Calculations on monoclinic InGa3Al2N6 (Cm, #8) with LDA yield a computed bandgap of 1.73 eV.
Calculations on cubic Fe (elemental iron) (Im-3m, #229) with PBE yield a mean atomic volume of 11.5 Å³/atom. Experiment gives it a volume of 11.77 Å³/atom (300 K, diffraction).
With PBE, we obtain for orthorhombic LuCoB4 (Pbam, #55) an a of 5.836 angstrom, a lattice constant b of 11.30 angstrom and a unit cell dimension c of 3.318 angstrom.
With PBE, we obtain for rhombohedral Y3InGaN5 (R3m, #160) (remark: doubtful: it includes the strain energy of another functional's geometry) a heat of formation of -0.94 eV/atom.
Calculations on tetragonal PbAl7 (P4/mmm, #123) with r2SCAN yield a lowest optical-branch frequency at the BZ center (negative for an imaginary mode) of 69.90 cm⁻¹.
Calculations on a sheet of WSSe (+4% uniaxial strain along a shortest lattice vector, other dimensions held) with HSE06@PBE yield an ionization energy of 5.54 eV.
With PBE, we obtain for orthorhombic Zn3Ge3As4F4 (Imm2, #44) a D(E) averaged from about 0.4 eV below to about 0.4 eV above E_F of 0.134 states/eV per atom.
With PBEsol, we obtain for Ga3AlP3As (R3m) (+1% biaxial strain in the (0001) plane) an a of 3.926 angstrom, a unit cell dimension c of 37.94 angstrom, a density ρ of 3.974 g cm⁻³, an average distance from each atom to its closest neighbor of 2.372 angstrom, a smallest first-neighbour distance of arsenic of 2.424 angstrom and a maximum first-shell bond length around arsenic of 2.449 angstrom.